| formula | space group | system | theory | remark | result | observed |
|---|---|---|---|---|---|---|
| Ag2CuAl | P2/m | neutral Cu vacancy, 32-atom cell | r2SCAN | - | near-Fermi-level density of states (DOS, window half-width ≈ 0.4 eV) 0.269 states/eV per atom | - |
| InLaMg2Si | I4mm | - | mBEEF | - | near-Fermi-level density of states (DOS, window half-width ≈ 0.2 eV) 0.569 states/eV per atom | - |
| Ir5Ru4V4 | I4/m | (101) face, 10.5 Å thick film | HSE06 | - | near-Fermi-level density of states (DOS, window half-width ≈ 0.2 eV) 0.609 states/eV per atom | - |
| CoCl3 | R-3 | sheet, 3 layers | rev-vdW-DF2 | - | E_vac − E_CBM 5.61 eV | - |
| HfNiP | Pnma | neutral P vacancy, 24-atom supercell, referenced to the pure elements | r2SCAN | - | E_form 3.48 eV | - |
| FePTa4 | P4/mcc | W replacing Ta, on 1 of 16 sublattice sites | TM | - | near-Fermi-level density of states (DOS, window half-width ≈ 0.4 eV) 0.784 states/eV per atom | - |
| ordered K0.5Na0.5TaO3 | Fm-3m | - | SCAN | - | computed width of the largest electronic gap close to EF 2.615 eV; computed highest occupied to lowest unoccupied eigenvalue gap 2.615 eV | - |
| NiSTe | - | neutral Ni vacancy in a sheet, cell size N_atoms = 36 | r2SCAN | - | thickness t measured between outermost atomic centres 3.243 Å; mean outward displacement of first-shell atoms from the defect site -0.144 Å; maximum atomic displacement in the host lattice 2.405 Å | - |
| NiSi2TiV2 | R-3m | - | r2SCAN | - | near-Fermi-level density of states (DOS, window half-width ≈ 0.4 eV) 0.908 states/eV per atom | - |
| GaBAs2 | P3m1 | - | PBEsol | - | computed highest occupied to lowest unoccupied eigenvalue gap 0.101 eV | - |
| Ti2WMoTe8 | Pmm2 | - | r2SCAN+rVV10 | - | near-Fermi-level density of states (DOS, window half-width ≈ 0.4 eV) 0.627 states/eV per atom | - |
| GdNiO3 | R-3c | Sr substituting for Gd, 1 in 8 | TM | doubtful: it includes the strain energy of another functional's geometry | substitutional energy 2.42 eV | - |
| AgLa2Si3 | P-6m2 | neutral La vacancy, 24-atom supercell, referenced to the pure elements | vdW-DF-cx | doubtful: it includes the strain energy of another functional's geometry | E_form 4.93 eV | - |
| Pd2Si2Sr | - | film with its surfaces parallel to the (100) planes, approximately 8 Å thick, with Cu on the outermost Pd sites | HISS+SOC | - | near-Fermi-level density of states (DOS, window half-width ≈ 0.2 eV) 0.433 states/eV per atom | - |
| Fe4HfPd | F-43m | neutral antisite Hf on the Fe sublattice, 24-atom supercell, referenced to the pure elements | PBEsol | - | E_form 0.95 eV | - |
| Au8Ag3 | - | (100) film, about 13 Å thick ({510} on the underlying cubic axes), with Cu for the outermost Au | r2SCAN | - | electron work function 4.69 eV | - |
| Cl2O4Sr | - | free-standing 2D crystal | r2SCAN | - | lattice parameter along the a axis 5.957 Å; thickness t measured between outermost atomic centres 4.394 Å | - |
| BaBiCu | P-6m2 | (11-20) face, 11.6 Å thick film | HSE06 | doubtful: it includes the strain energy of another functional's geometry | E_surf 0.61 J/m2 | - |
| Fe3Ge | Pm-3m | Ti substituting for Ge, 1 in 8 | r2SCAN | doubtful | near-Fermi-level density of states (DOS, window half-width ≈ 0.4 eV) 0.560 states/eV per atom; spin polarization around the Fermi energy -16.90 %; total spin moment ms of the cell 59.92 μB; maximum local spin moment 2.709 μB | - |
| NbCrN | P4/nmm | - | r2SCAN | - | near-Fermi-level density of states (DOS, window half-width ≈ 0.2 eV) 0.373 states/eV per atom | - |
| Bi2HgSn | Fm-3m | (110) face, 8.1 Å thick film | r2SCAN+SOC | doubtful: it includes the strain energy of another functional's geometry | E_surf 0.23 J/m2 | - |
| AuNi2Se3 | P-3m1 | Ag replacing Au, on 1 of 6 sublattice sites | r2SCAN+SOC | doubtful: it includes the strain energy of another functional's geometry | substitutional energy -0.25 eV | - |
| Ca2AgCu4As3 | P-4m2 | - | optPBE-vdW | - | near-Fermi-level density of states (DOS, window half-width ≈ 0.4 eV) 0.301 states/eV per atom | - |
| ordered In0.8Ga0.2P0.2As0.8 | Cm | Sb replacing As (site 4 of 4), dopant: Sb, 25% | r2SCANh+SOC | - | computed width of the largest electronic gap close to EF 0.492 eV; computed highest occupied to lowest unoccupied eigenvalue gap 0.492 eV | - |
| AlGa4Zn3 | R-3m | - | HISS | - | cell volume per atom 16.8 Å³/atom | - |
| Cu3Nb2Si | P6_3/mmc | Ta replacing Nb, on 1 of 12 sublattice sites | r2SCAN | - | substitutional energy 0.11 eV | - |
| CdPb2S3 | P-3m1 | neutral Pb vacancy, 24-atom supercell, referenced to the pure elements | SCAN | doubtful: it includes the strain energy of another functional's geometry | E_form 2.57 eV | - |
| LaPtAl | Pnma | (001) surface, 3.9 Å film | r2SCAN | - | electron work function 2.27 eV | - |
| Ba3Nb2O9Sr | P-3m1 | - | PBEsol | - | cell volume per atom 15.5 Å³/atom | Ba3Nb2O9Sr (P63/mmc): volume 16.33 Å³/atom (diffraction) |
| S2Sb3Se | P1 | - | OFR2 | doubtful | near-Fermi-level density of states (DOS, window half-width ≈ 0.4 eV) 0.142 states/eV per atom | - |
| Ag8Sc | I4/mmm | (110) face, 18.3 Å thick film | HSE06 | doubtful: it includes the strain energy of another functional's geometry | E_surf 0.79 J/m2 | - |
| Ti5TaSb2 | P-4m2 | neutral Ta-on-Sb antisite, 32-atom cell | PBEsol | - | near-Fermi-level density of states (DOS, window half-width ≈ 0.4 eV) 1.278 states/eV per atom | - |